{"compound": "Ba4Ni", "space_group": "Fdd2", "method": "r²SCAN", "lattice constant a [Å]": 14.93, "lattice constant b [Å]": 15.21, "lattice constant c [Å]": 9.159}
{"compound": "MgCd3STe3", "space_group": "P3m1", "system": "Se substituting for S, 1 in 4", "method": "r²SCAN", "lattice constant a [Å]": 4.499, "lattice constant c [Å]": 14.74, "mean distance from the doped site to its 4 nearest neighbours [Å]": 2.706, "change in volume per atom [%]": 0.751}
{"compound": "VW4Ge2Si8", "space_group": "Fmm2, No. 42", "system": "neutral tungsten vacancy (next to 1 Ge and 9 Si), 45 atoms/cell", "method": "r2SCAN+SOC", "density of states within about 0.4 eV of the Fermi level [states/eV per atom]": 0.249}
{"compound": "Ru3ZnSi2(101) surface", "space_group": "P4/mmm, No. 123", "system": "11.1 Å thin film", "method": "vdW-DF-C09", "remark": "doubtful", "density of states within about 0.2 eV of the Fermi level [states/eV per atom]": 0.650}
{"compound": "K2PbSSe", "space_group": "P21/m", "method": "HSE", "formation energy [eV/atom]": -0.97}
{"compound": "Pt5Zn3", "space_group": "Cmmm, No. 65", "system": "mercury dopant on a zinc site (next to 8 Pt and 4 Zn), 16.7% Hg doping", "method": "r²SCAN", "density of states within about 0.4 eV of the Fermi level [states/eV per atom]": 0.511}
{"compound": "Fe3RhCo2(110) surface", "space_group": "P4/mmm, No. 123", "system": "4.0 Å thin film", "method": "GGA-PBEsol", "net magnetic moment [μB/atom]": 2.19}
{"compound": "Y3RhAgPdGa3", "space_group": "P-6, No. 174", "method": "LAK", "remark": "doubtful: it includes the strain energy of another functional's geometry", "formation energy [eV/atom]": -0.68}
{"compound": "low-temperature orthorhombic NaCN(001) surface", "space_group": "Pmmn, No. 59", "system": "9.7 Å thin film", "method": "MS1", "electron affinity [eV]": 2.31}
{"compound": "H4MnPO5F", "space_group": "P-1, No. 2", "system": "neutral hydrogen vacancy (site 3 of 4), vs. pure elements, 24 atoms/cell", "method": "vdW-DF", "remark": "doubtful: it includes the strain energy of another functional's geometry", "formation energy [eV]": 1.16}
{"compound": "Y5CN4", "space_group": "R-3m", "system": "(11-20) surface, 3.4 Å film", "method": "r²SCAN", "work function [eV]": 2.49}
{"compound": "MgSc5Ni4(110) surface", "space_group": "P4/mmm, No. 123", "system": "6.7 Å thin film", "method": "r2SCAN+rVV10", "remark": "doubtful", "density of states within about 0.2 eV of the Fermi level [states/eV per atom]": 0.680}
{"compound": "rhombohedral Al4C3", "system": "copper dopant on an aluminum site (site 2 of 2), 1 of 16 replaced", "method": "r²SCAN", "remark": "doubtful: the moment doesn't fit the electron count, so bands are partly filled on this k-mesh", "net spin moment of the cell [μB]": 0.684, "largest spin moment on one atom [μB]": 0.141}
{"compound": "Zr2Sb", "space_group": "I4/mmm, No. 139", "method": "optB86b-vdW", "calculated band gap [eV]": 0.00}
{"compound": "SrSnS2", "space_group": "Pmc21, No. 26", "system": "bromine dopant on a sulfur site (next to 4 Sn and 2 Sr), 1 of 16 replaced", "method": "rMS-RPBEl", "remark": "doubtful: it includes the strain energy of another functional's geometry", "substitution energy [eV]": 0.55}
{"compound": "TaVMo(100) surface", "space_group": "P4/nmm, No. 129", "system": "4.7 Å thin film", "method": "HSE", "density of states within about 0.2 eV of the Fermi level [states/eV per atom]": 0.701}
{"compound": "SrCa2Zn2", "system": "(100) film, about 9 Å thick (on the ordered crystal's own axes)", "method": "GAM", "work function [eV]": 2.75}
{"compound": "Ba2SrS3(10-10) surface", "space_group": "P-3m1, No. 164", "system": "15.2 Å thin film", "method": "AM05", "surface energy [J/m2]": 0.98}
{"compound": "monoclinic wolframite ScNbO4", "system": "nickel dopant on a scandium site, 1 of 4 replaced", "measured": "undoped ScNbO4 (monoclinic wolframite-type, P2/c): band gap = 4.8 eV (powder, UV-vis diffuse reflectance)", "method": "HSE", "calculated widest gap near the Fermi level [eV]": 1.935, "calculated gap between filled and empty levels [eV]": 1.935, "net spin moment of the cell [μB]": 3, "largest spin moment on one atom [μB]": 2.175}
{"compound": "GeS2", "space_group": "Fdd2, No. 43", "system": "iodine dopant on a sulfur site (site 2 of 3), 1 of 24 replaced", "method": "GGA-PBEsol", "lattice constant a [Å]": 11.60, "lattice constant b [Å]": 22.42, "lattice constant c [Å]": 7.786, "mean distance from the doped site to its 2 nearest neighbours [Å]": 2.840, "change in volume per atom [%]": 2.086}
{"compound": "Ti3Se", "space_group": "P1, No. 1", "system": "sulfur dopant on a selenium site, 1 of 8 replaced", "method": "GGA-PBEsol", "remark": "doubtful: it relaxed to a cell whose proportions differ from the given one's by over 8%", "density of states within about 0.4 eV of the Fermi level [states/eV per atom]": 0.872}
{"compound": "La8P4SeS2", "space_group": "C2/m, No. 12", "method": "GGA-PBEsol", "transverse speed of sound in a polycrystal [km/s]": 2.667, "elastic Debye temperature [K]": 292.4}
{"compound": "Hf2C", "space_group": "R-3m", "system": "(11-20) surface, 6.5 Å film", "method": "MACE-MPA-0 (machine-learned potential)", "surface energy [J/m2]": 2.32}
{"compound": "AsP3", "space_group": "R3", "system": "neutral As vacancy, 36-atom cell", "method": "r²SCAN", "mean outward shift of the defect site's first shell of neighbours [Å]": 0.200, "largest shift of a host atom [Å]": 0.228}